Simulation summary

## CuMg₂ScSe₄ (space group Cm), (201̄)-oriented surface
DFT (r2SCAN) results
remark: may be polar
surface energy: 0.36 J/m2

## Ca₃Zn₃Te₂O₁₂ (space group Ia3̄d), ion: Mn2+, site: Ca
r2SCAN+U, scaled to measurement results
energy of Mn²⁺'s emission from r2SCAN+U: 2.37 eV

## Sc₄Mg₂₃ (space group F4̄3m), hydrogen interstitial (Hᵢ)
DFT (r2SCAN) results
change of the cell's net moment with one H atom added: 0.00 μB

## NbRh₃Pd₂ (space group R3m)
DFT (r2SCAN) results
energy of formation: -0.37 eV/atom

## Sr6ZrO8 (space group Fm-3m), (100) surface
DFT (r2SCAN) results
surface energy: 0.66 J/m2

## BaCa(CO3)2 (space group P21/m)
an estimate of Ce³⁺'s light (PBEsol ΔSCF and a learned potential's force constants) results
estimated Stokes shift of Ce³⁺: 0.18 eV
estimated width of each of Ce³⁺'s two emission bands at 300 K: 179 meV

## Sc₅PdGe₂ (space group Cmcm)
revTPSS results
volume: 19.8 Å³/atom

## Al (space group P6₃/mmc)
DFT (r2SCAN) results
energy of formation: 0.01 eV/atom